Simulation summary

With HSE06 hybrid DFT, we obtain for MoGe2C3 (No. 156) a bulk modulus of 207 GPa.
With DFT (PBEsol), we obtain for ZnO (No. 186) a volume of 11.8 Å³ per atom.
Calculations on Cu2ZnSiS4 (Pmn21) (+0.75% biaxial strain in the (001) plane) with r2SCAN meta-GGA yield an energy relative to the unstrained cell of 1.073 meV/atom and a mean in-plane stress, positive in tension of 1.268 GPa.
With DFT (PBEsol), we obtain for Y2Cu2Ga (No. 65) a calculated band gap of 0.00 eV.
With DFT-LDA, we obtain for Ti3WAl4 (No. 12) a volume of 15.0 Å³ per atom.
Calculations on ZrCo2P2 (No. 164) (under 1.5 GPa pressure) with r2SCAN meta-GGA yield a lattice constant a of 3.634 Å, a lattice constant c of 6.034 Å, a density of 6.522 g/cm³, a mean distance to the nearest neighbour of 2.268 Å, a shortest distance from Co to its first shell of neighbours of 2.167 Å and a longest distance from Co to its first shell of neighbours of 2.185 Å.
With r2SCAN0, we obtain for TlMgBiBr6 (No. 149) a volume of 35.8 Å³ per atom.
Calculations on Cr3Co4Ge2 (No. 164) with DFT (PBEsol) yield a bulk modulus of 232 GPa.
With r2SCAN meta-GGA, we obtain for Pb2CdS2Se (No. 8) (biaxially strained by +3% in the (001) plane, cell otherwise fixed) a calculated smallest direct gap of 1.494 eV.
Calculations on AuMgCu2 (No. 123) with HISS yield a lowest optical phonon at the zone centre (negative if imaginary) of 114.9 cm⁻¹.
Calculations on LaIrZn (No. 187) with WC yield a volume of 21.3 Å³ per atom.
With DFT (PBEsol), we obtain for La2PTe (No. 123) a volume of 29.7 Å³ per atom.
Calculations on Ag2PtCuAl2 (No. 5) with PET-OMat-S (machine-learned potential) yield a formation energy of -0.33 eV per atom.
With r2SCAN meta-GGA, we obtain for Ga3AlN2As2 (No. 8) a density of states within about 0.2 eV of the Fermi level of 0.102 states/eV per atom.
Calculations on Au2Zn4GeSi (No. 187) with MACE-MPA-0 (machine-learned potential) yield a volume of 17.2 Å³ per atom.
Calculations on Rb2AuF (No. 166) with r2SCAN meta-GGA yield a lowest optical phonon at the zone centre (negative if imaginary) of 57.53 cm⁻¹.
Calculations on BeCdSi2As4 (I-4) with DFT-LDA yield a lowest optical phonon at the zone centre (negative if imaginary) of 73.53 cm⁻¹.
Calculations on Zn4InGaO7 (No. 194) (biaxially strained by -3.6% in the (11-20) plane, cell otherwise fixed) with PBE0 yield a calculated band gap of 3.72 eV. When Zn4InGaO7 (amorphous) is measured, the optical gap is 2.85 eV (298 K, nominal target composition, film Zn content differs, Tauc plot).
Calculations on In2AlNAs2 (No. 119) with PET-OMAD-S (machine-learned potential) yield a bulk modulus of 77 GPa.
With HSE06 hybrid DFT, we obtain for rock-salt GaTe (sheared by +2.25% between the [001] and [110] axes) a calculated band gap of 0.00 eV. Experiment gives unstrained GaTe (monoclinic layered, C2/m) a band gap of 1.66 eV (photoluminescence).
With PET-OMAD-S (machine-learned potential), we obtain for La4CuZn (P4/mmm) (remark: doubtful: it relaxed to a cell whose proportions differ from the given one's by over 8%) a shear modulus (Hill average) of 11.53 GPa, a Young's modulus (Hill average) of 31.08 GPa, an elastic constant C11 of 49.80 GPa, an elastic constant C12 of 40.37 GPa, an elastic constant C13 of 23.75 GPa and an elastic constant C33 of 39.99 GPa.
Calculations on Sc2Co (No. 140) with DFT (PBEsol) yield a density of states within about 0.4 eV of the Fermi level of 1.150 states/eV per atom.
Calculations on CsHgBiF6 (No. 149) with DFT (PBEsol) (remark: doubtful) yield a hole mass (harmonic mean over directions) of 5.155 m_e.
With r2SCAN+SOC, we obtain for Sc3Sb2Se (No. 71) (uniaxially strained by -2.4% along [100]) a density of states within about 0.2 eV of the Fermi level of 0.363 states/eV per atom, an energy relative to the unstrained cell of 4.263 meV/atom and a uniaxial stress, positive in tension of -2.434 GPa.